Q: What does DFT-r2SCAN give for AgInCuSn intermetallic (Pmn21, #31)?
A: The cell volume per atom is 20.5 Å^3/atom.

Q: What does PET-OMat-S (machine-learned potential) give for the indium gallium aluminum antimonide In3GaAl2Sb6 (P3m1, #156)?
A: The cell volume per atom is 33.3 Å^3/atom.

Task: estimate the DFT (LDA) result for MoVS3Se (P3m1).
Answer: net magnetization 0.00 μB/atom

Task: estimate the GLLB-SC result for Zr3Ge3N8 (R-3m, #166).
Answer: computed band gap E_g 2.77 eV

Task: estimate the r2SCAN+rVV10 result for AgIn intermetallic (P-6m2, #187) ((11-20) plane strained biaxially by +2%, remaining dimensions unchanged).
Answer: electronic DOS in a window of about ±0.2 eV centered on the Fermi energy 0.274 states/eV per atom and avg. Fermi velocity v_F 11.80 10⁵ m/s

Q: What does DFT-PBE give for Al2AsSb (P-4m2, #115)?
A: The hole conductivity effective mass (directional harmonic mean) is 0.177 m0, the polycrystalline shear modulus in the Voigt-Reuss-Hill approximation is 33.55 GPa, the E_VRH is 84.10 GPa, the elastic stiffness constant C11 is 107.8 GPa and the elastic stiffness constant C12 is 21.71 GPa.

Task: estimate the PET-OMat-S (machine-learned potential) result for the aluminum tantalum oxide AlTaO4 (Cmc21, #36) (uniaxial [001] strain of -1.5%).
Answer: cell volume per atom 12.1 Å^3/atom
In the lab, unstrained AlTaO4 (C2/m) shows a volume of 11.73 Å³/atom (diffraction).

Task: estimate the PBE+rVV10L result for Co4GeSi3 (R3, #146) (P = 2.5 GPa).
Answer: cell volume per atom 11.1 Å^3/atom

Q: What does DFT-PBEsol give for Li4SiO4 (Cmcm, #63) (lattice fixed to that of Li4GeO4)?
A: The average nearest-neighbor distance is 1.803 Å and the average of the 4 shortest interatomic distances from the Si site is 1.667 Å.

Task: estimate the DFT (LDA) result for Na2TiO3 (C2/c) (-0.5% uniaxial strain along [001]).
Answer: computed band gap E_g 3.35 eV

Task: estimate the MACE-MPA-0 (machine-learned potential) result for the indium scandium oxide InScO3 (R3c, #161).
Answer: cell volume per atom 12.6 Å^3/atom

Q: What does WC give for MnNbP2 (P-3m1)?
A: The net magnetization is 0.51 μB/atom.

Q: What does DFT-r2SCAN give for lonsdaleite Ge ((0001) in-plane biaxial strain of +2.4%)?
A: The cell volume per atom is 23.8 Å^3/atom.
In the lab, unstrained Ge (Fd-3m) shows a volume of 22.64 Å³/atom (298 K, diffraction).

Task: estimate the DFT-PBE result for covellite CuS (uniaxial [0001] strain of +2.4%).
Answer: strain averaged over the two transverse directions -0.270 %

Task: estimate the PET-OMat-S (machine-learned potential) result for HfSi5C5Sn (P3m1, #156) (remark: without LO-TO splitting).
Answer: highest optical phonon frequency at Γ 957 cm-1

Task: estimate the DFT-PBE result for a sheet of VWS2Se2 (on the lattice of NbWS2Se2) (remark: doubtful).
Answer: E_vac − E_F 5.37 eV

Task: estimate the rVV10 result for the titanium sulfide TiS2 (P63/mmc, #194) (uniaxial [0001] strain of -0.5%).
Answer: a-axis length 3.376 Å, cell parameter along the c axis 11.90 Å, density 3.167 g/cm³, average nearest-neighbor distance 2.463 Å, shortest Ti–X distance (X in the first shell) 2.463 Å and maximum first-shell bond length around titanium 2.463 Å
As measured, unstrained TiS2 (P-3m1) has a density of 3.22 g/cm³ (approximate).

Q: What does PET-MAD-S 1.6 (machine-learned potential) give for Ta2VCN2 (Amm2) (remark: without LO-TO splitting)?
A: The highest optical phonon frequency at Γ is 749 cm-1.

Task: estimate the DFT-PBEsol result for Cu2AgIn intermetallic (F-43m, #216).
Answer: cell volume per atom 15.2 Å^3/atom

Task: estimate the SevenNet-0 (machine-learned potential) result for the cadmium cobalt fluoride CdCoF4 (Cmmm, #65) (under +1.5% shear between [001] and [100]).
Answer: strain energy E_s 0.294 meV per atom and shear stress 0.445 GPa

Q: What does GLLB-SC give for Ge2BiSb3Te8 (Cm)?
A: The hole conductivity effective mass (directional harmonic mean) is 0.319 m0.

Q: What does AM05 give for Ag3Cu3Sn2 intermetallic (Pmm2, #25)?
A: The formation energy per atom is 0.06 eV/atom.

Q: What does PBE+U give for the cesium nickel iron oxide Cs3NiFeO4 (Cmcm, #63)?
A: The net magnetization is 0.33 μB/atom.

Task: estimate the DFT-PBE result for the lithium hafnium tungsten oxide Li2HfWO6 (R3, #146) (uniaxial [0001] strain of +3.6%).
Answer: hole conductivity effective mass (directional harmonic mean) 1.947 m0, strain energy E_s 8.543 meV per atom and uniaxial stress (+ tensile, − compressive) 7.252 GPa